First-principles data

| Compound | Symmetry | System | Functional | Remark | Result | expt. |
|---|---|---|---|---|---|---|
| Mn3Ga | Pm-3m | - | DFT (LDA) | - | stabilisation energy of non-collinear magnetic order with respect to the lowest-energy collinear order 21.9 meV per magnetic atom; noncollinear stabilization energy with the crystal structure held fixed 21.9 meV per magnetic atom; energy lowering from the most stable planar or collinear to a non-coplanar spin structure 0.0 meV per magnetic atom; stabilization energy of the most stable spin configuration found, collinear or not, relative to the trial's own configuration 46.4 meV per magnetic atom; angle between the closest noncollinear magnetic moments 120 deg; m_net per magnetic atom (spins free to rotate) 0.00 μ_B | - |
| Zn2GeO4 | I-42d | - | r2SCAN+U | - | calculated Eg 2.6 eV | Zn2GeO4 (R-3): band gap 4.68 eV |
| Ba5CAs2 | I-42d | - | DFT (r2SCAN) | the magnetic order is undecided | net magnetic moment μ 0.1 μ_B/atom | - |
| Pt2AgS3 | C2/m | - | DFT (r2SCAN) | - | net magnetic moment μ 0.0 μ_B/atom | - |
| AlTaO4 | Pbcn | - | DFT (r2SCAN) | - | formation energy -3.2 eV atom⁻¹ | - |
| CdMn3N | Pm-3m | double counting: fixed, kelvin: 600 | r2SCAN+DMFT at 600 K with a fixed double counting | - | magnetic-ion PDOS normalized to the total DOS at the poorer DMFT gap edge (0 when the gap is absent or determined by a wide band) 0.00 % | - |
| MnYC2 | Amm2 | - | DFT (r2SCAN) | - | incompressibility 141 GPa | - |
| Mg3SiO4F2 | Pnma | - | hybrid DFT (HSE06) | - | calculated Eg 7.2 eV | - |
| SbPO4 | P4/nmm | - | r2SCAN+rVV10 | - | atomic volume 14 Å^3/atom | - |
| rock-salt ScAs | - | - | MS2 | - | mass per unit volume 4.89 g cm⁻³; density of states at the Fermi energy 0.12 per eV per atom | - |
| Fe3MnY2La2O12 | P2_1/c | - | hybrid DFT (HSE06) | - | calculated smallest valence-to-conduction band separation at the same k-point 2.11 eV | - |
| SnCa2S4 | P2/m | - | r2SCAN+rVV10 | - | net magnetic moment μ 0.0 μ_B/atom | - |
| Hg3Tl2Te4 | C2/c | - | DFT-PBEsol | - | atomic volume 31 Å^3/atom | volume 31.42 Å³/atom (293 K, diffraction) |
| ramsdellite MnO2 | Pnma | (100) surface | r2SCAN+U | - | VBM depth below vacuum 7.4 eV | - |
| Zn4BaO5 | Cmmm | - | DFT (r2SCAN) | - | atomic volume 12 Å^3/atom | - |
| CoSrO2F | P-1 | - | r2SCAN+U | - | mass per unit volume 5.09 g cm⁻³; energy relative to competing phases 53 meV/atom | - |